DFT results

## Cl2 F2 K1 Ti1 (P4/mmm, tetragonal)
GGA-PBEsol results
formation energy: -2.55 eV/atom

## Ag2 Ba2 In1 S2 Se4 Y1 (C2/m, monoclinic), -0.75% uniaxial strain along [100]
r²SCAN results
mean electron effective mass: 0.25 m_e

## Si2 W3 (P4/mbm, tetragonal), -1% biaxial strain in the (001) plane
r²SCAN results
energy relative to the unstrained cell: 3.335 meV/atom
mean in-plane stress, positive in tension: -3.788 GPa

## LiSr2AgP2 (Amm2)
GGA-PBEsol results
volume: 22.1 Å³/atom

## Cd1 Hg4 S2 Se4 Zn1 (Cm, monoclinic), +4.5% biaxial strain in the (100) plane
HSE results
theoretical smallest direct gap: 0.404 eV

## Au2 Bi2 Sb1 Sn1 (Cm, monoclinic), at 2 GPa
GGA-PBEsol results
longest distance from Sn to its first shell of neighbours: 3.482 Å
change in volume: -2.684 %

## Cs1 F6 K1 Rh1 (P3m1, trigonal), +1.5% shear strain between [0001] and [1-100]
r²SCAN results
mean distance to the nearest neighbour: 2.153 Å
shortest distance from Rh to its first shell of neighbours: 1.922 Å
longest distance from Rh to its first shell of neighbours: 1.933 Å

## IrYF6 (R-3)
mBEEF results
volume: 15.4 Å³/atom

## Co2 Ga5 Si4 Tb3 (Immm, orthorhombic)
GGA-PBE results
lattice constant a: 3.973 Å
lattice constant b: 10.05 Å
lattice constant c: 11.86 Å

## Fe1 In5 Ni4 (P4/mmm, tetragonal)
TM results
remark: doubtful
net magnetic moment: 0.22 μB/atom

## Al3 B2 N4 P1 (I-4m2, tetragonal)
HSE12s results
theoretical band gap: 2.14 eV

## C4 N5 S3 (P-1, triclinic), at 1.5 GPa
HSE06+D3(BJ) results
volume: 12.5 Å³/atom
experimental value: C4 N5 S3 (P-1) at ambient pressure: volume = 13.91 Å³/atom (293 K, diffraction)

## 1T-PdSe<sub>2</sub>, +2.4% uniaxial strain along [0001], other dimensions held
HSE12s results
density of states within about 0.2 eV of the Fermi level: 0.295 states/eV per atom
mean Fermi velocity: 4.590 10⁵ m/s

## C<sub>26</sub>H<sub>8</sub>Cl<sub>2</sub>F<sub>14</sub>N<sub>2</sub>O<sub>4</sub> (P-1, triclinic)
r²SCAN+D3(BJ) results
remark: doubtful
hole mass (harmonic mean over directions): 4.896 m_e

## Mg1 Pt1 Rh1 Sc1 (P-42m, tetragonal)
GGA-PBEsol results
theoretical band gap: 0.00 eV

## F6 Ge1 Li1 Rb1 (P312, trigonal)
r²SCANh results
theoretical band gap: 8.31 eV

## Ba1 Bi1 Y1 (I4/mmm, tetragonal)
HSE results
theoretical band gap: 0.00 eV

## Ti2TaMo (P4/mmm)
MACE-MPA-0 (machine-learned potential) results
remark: without LO-TO splitting
highest zone-center phonon frequency: 241 cm-1

## Cd2Sn2STe3 (P4mm)
DFT-LDA results
density of states within about 0.2 eV of the Fermi level: 0.293 states/eV per atom

## Ga1 O1 (Imm2, orthorhombic)
GGA-PBEsol results
theoretical band gap: 1.45 eV

## Ba3 O9 Ti2 Zr1 (Pmm2, orthorhombic), +3% biaxial strain in the (010) plane, other dimensions held
HSE results
theoretical smallest direct gap: 4.031 eV

## BaRh3Cd2 (P6/mmm)
GGA-PBEsol results
theoretical band gap: 0.00 eV

## Fe1 Zn3 Zr2 (P6<sub>3</sub>/mmc, hexagonal)
r²SCAN results
remark: doubtful
volume: 16.3 Å³/atom

## S4 V1 W1 (Cm, monoclinic)
vdW-DF-cx results
volume: 17.1 Å³/atom